DFT results

Experiment gives Ti0.5Nb0.5 (alloy, Im-3m) a Young's modulus of 85 GPa (polycrystal, annealed 800 °C and water quenched).
Task: estimate the GGA-PBEsol result for intermetallic TiNb (No. 65).
Answer: DOS near EF (about ±0.2 eV) 1.654 states/eV per atom, Fermi velocity averaged over the Fermi surface 3.716 10⁵ m/s, arithmetic mean of the Voigt and Reuss shear moduli 37.21 GPa, aggregate Young's modulus Y (VRH) 103.0 GPa, Hill-averaged Poisson ratio 0.384 and aggregate compressional wave velocity VP 5.345 km s⁻¹

Experiment gives Pt (Fm-3m) a C44 of 77 GPa (extrapolated to 0 K), a Poisson's ratio of 0.39 (298 K, annealed), a longitudinal speed of sound of 3.96 km/s (polycrystal, 293 K), a transverse speed of sound of 1730 m/s (293 K) and a Debye temperature of 240 K (low-temperature value).
Task: estimate the r²SCAN result for Pt (Fm-3m).
Answer: elastic stiffness constant C44 57.96 GPa, Hill-averaged Poisson ratio 0.411, aggregate compressional wave velocity VP 4.033 km s⁻¹, shear sound speed (polycrystalline) 1.568 km s⁻¹ and Debye temperature from elastic constants 213.1 K

Task: estimate the MACE-MPA-0 (machine-learned potential) result for AlCNi3 (No. 221) (-1.5% (001) biaxial strain).
Answer: volume per atom 10.5 Å³ per atom

Task: estimate the GGA-PBEsol result for GeSi15 (No. 156) (shear strain of +3.6% between the [0001] and [11-20] directions).
Answer: strain energy Es 3.812 meV atom⁻¹ and shear stress 1.678 GPa

Task: estimate the PET-OMat-S (machine-learned potential) result for intermetallic ThIrPb (No. 189).
Answer: arithmetic mean of the Voigt and Reuss shear moduli 49.82 GPa, aggregate Young's modulus Y (VRH) 131.6 GPa, elastic stiffness constant C11 182.6 GPa, elastic stiffness constant C12 91.00 GPa, elastic stiffness constant C13 92.88 GPa and elastic stiffness constant C33 178.6 GPa

Q: What does SCAN give for the aluminum indium nitride Al3InN4 (No. 38) (ordered Imm2 structure) (remark: doubtful: it includes the strain energy of another functional's geometry)?
A: The ΔHf is -1.20 eV/atom.

Q: What does PET-OMAD-S (machine-learned potential) give for SrSnPb2 (P4/mmm) (at 0.5 GPa)?
A: The volume per atom is 29.0 Å³ per atom.

Q: What does LAK give for intermetallic VCo2 (No. 164) (remark: doubtful: it includes the strain energy of another functional's geometry)?
A: The ΔHf is 0.19 eV/atom.